First-principles data

PBE+D3 predicts that Au2CuIn3Sn6 (P3m1) (-0.8% biaxial strain in the (0001) plane) has a density of states within about 0.4 eV of the Fermi level of 0.446 states/eV per atom.
SCAN gives Ta2Nb2CN3 (P-6m2, #187) (remark: doubtful) a density of states within about 0.2 eV of the Fermi level of 0.356 states/eV per atom.
optB88-vdW gives a 2D sheet of CdSb2SnS6 an ionization potential of 6.12 eV.
vdW-DF-C09 gives GaInBAs3 (P63mc) a density of states within about 0.4 eV of the Fermi level of 0.397 states/eV per atom.
DFT-PBE gives Mg7ZnO8 (P2/m, #10) ((010) biaxial strain, ε = -1.5%) a static dielectric constant of 11.3.
WC predicts that Pt3PdGeSi3 (Pm) (at 16 GPa) has a computed band gap of 0.00 eV.
PET-OMat-S (machine-learned potential) predicts that B2NP (P-6m2) (remark: doubtful: it includes the strain energy of another functional's geometry) has a formation energy of 0.13 eV per atom.
PET-OMat-S (machine-learned potential) predicts that WNiCuAl (P4mm) (remark: without LO-TO splitting) has a highest zone-center phonon frequency of 305 cm⁻¹.
LDA (VWN) predicts that EuGa4 (I4/mmm) (+4.5% biaxial strain in the (001) plane, other dimensions held) has a net magnetic moment of 1.38 μB per atom. When unstrained EuGa4 (I4/mmm) is measured, the saturation moment per atom is 1.38 μB (single crystal, in a saturating field, saturation magnetization).
DFT-r2SCAN predicts that Nb3WO8 (C2/m, #12) has a volume of 11.6 Å³ per atom.
rVV10 gives Sr2ZrTiO6 (Pmm2, #25) a computed band gap of 2.53 eV.
DFT-PBEsol gives RuNi2 (Amm2) a computed band gap of 0.00 eV.